{"formula": "Y2Mn3Te3O18", "sg": "R-3c", "case": "neutral O vacancy, O-rich", "xc": "r2SCAN+rVV10", "energy of formation [eV]": 2.58}
{"formula": "tetragonal BiW₄Ta", "sg": "P4/nmm", "xc": "r2SCAN", "B0 [GPa]": 79}
{"formula": "monoclinic ZrSc₅N₄(100) slab", "sg": "C2/m", "xc": "r2SCAN", "γ_surf [J/m^2]": 1.22}
{"formula": "Sr3SiO5", "sg": "P4/ncc", "xc": "an estimate of Ce³⁺'s light (PBEsol ΔSCF and a learned potential's force constants)", "predicted Stokes shift ΔS of the Ce³⁺ activator [eV]": 0.29, "estimated PL linewidth of each Ce(III) doublet component at T = 300 K [meV]": 218}
{"formula": "cubic CoLiC₄O₄", "sg": "P-43m", "xc": "DD-r2SCANH", "bandgap difference (lowest direct − fundamental, DD-r2SCANH) [eV]": 0.01}
{"formula": "CsMgGaTe3", "sg": "Cmcm", "xc": "HSE06+D3", "magnetization M [μ_B/atom]": 0.00}
{"formula": "cubic Al₃Gd", "sg": "Pm-3m", "xc": "r2SCAN", "mass density [g/cc]": 5.11, "signed distance to the hull of all other phases (positive above) [meV per atom]": 36, "atomization energy per atom [eV per atom]": 4.12, "DOS at the Fermi level [per eV per atom]": 0.27, "measured": "Al3Gd (hexagonal, P63/mmc): density = 4.96 g/cm³"}
{"formula": "Na4Pt4Al5", "sg": "I4/mmm", "xc": "r2SCAN", "atomic volume [Å³/atom]": 22.8}
{"formula": "corundum-type Ti₂O₃", "xc": "PBEsol", "magnetization M [μ_B/atom]": 0.00}
{"formula": "tetragonal AlZnMgAgTe₄", "sg": "I-4", "xc": "mBJ", "computed TB-mBJ bandgap [eV]": 2.45}
{"formula": "hexagonal Y₂O₂S", "sg": "P6₃/mmc", "xc": "r2SCAN", "formation energy from the elements [eV per atom]": -3.51}
{"formula": "triclinic Y₁₂O₂₅", "sg": "P1", "xc": "HSE06", "computed min. direct gap [eV]": 4.38}
{"formula": "tetragonal Al₄GaN₅", "sg": "I-4", "xc": "HSE06", "computed bandgap [eV]": 4.59}
{"formula": "tetragonal Tc₂Si(102) slab", "sg": "I4/mmm", "xc": "r2SCAN", "γ_surf [J/m^2]": 2.55}
{"formula": "trigonal Zn₂SrAs₂", "sg": "P-3m1", "xc": "r2SCAN+rVV10", "mass density [g/cc]": 5.55, "signed distance to the hull of all other phases (positive above) [meV per atom]": -91, "atomization energy per atom [eV per atom]": 3.09}
{"formula": "Ba5Sc6O14", "sg": "Cmc21", "xc": "r2SCAN", "formation energy from the elements [eV per atom]": -3.36}
{"formula": "TiAl2Ge", "sg": "I4/mmm", "xc": "r2SCAN", "formation energy from the elements [eV per atom]": -0.32}
{"formula": "rhombohedral Nb₇S₁₂F(0001) slab", "sg": "R3", "xc": "r2SCAN+rVV10", "γ_surf [J/m^2]": 0.43}
{"formula": "tetragonal Mg₄Se₃S(110) slab", "sg": "I-42m", "xc": "r2SCAN+rVV10", "γ_surf [J/m^2]": 0.67}
{"formula": "hexagonal VLu₂Si₃", "sg": "P6₃/mmc", "xc": "r2SCAN", "mass density [g/cc]": 7.88, "atomization energy per atom [eV per atom]": 5.11, "DOS at the Fermi level [per eV per atom]": 0.475}
{"formula": "monoclinic Cs₂TeSe₄", "sg": "C2/m", "xc": "r2SCAN+rVV10", "elastic shear modulus [GPa]": 10, "Young's modulus [GPa]": 25}
{"formula": "orthorhombic InZn₂LiTe₄", "sg": "P222₁", "case": "antimony at the tellurium position (SbTe)", "xc": "the study of a defect (r2SCAN+rVV10, along one configuration coordinate)", "room-temperature linewidth of the acceptor emission band [eV]": 0.34, "defect Huang-Rhys factor S": 17.4}
{"formula": "triclinic Al₃Be₇Mg₇Si₁₆P₃₁", "sg": "P1", "xc": "LAK", "magnetization M [μ_B/atom]": 0.00}
{"formula": "1T-VSe2", "sg": "P-3m1", "xc": "r2SCAN", "remark": "the magnetic order is undecided", "maximum atomic magnetic moment μ_max [Bohr magnetons]": 1.25, "magnetisation μ0M [T]": 0.19, "absolute DOS spin polarization at EF [%]": 82, "energy of the lowest non-ferromagnetic order relative to the ferromagnetic state [meV per magnetic atom]": 2}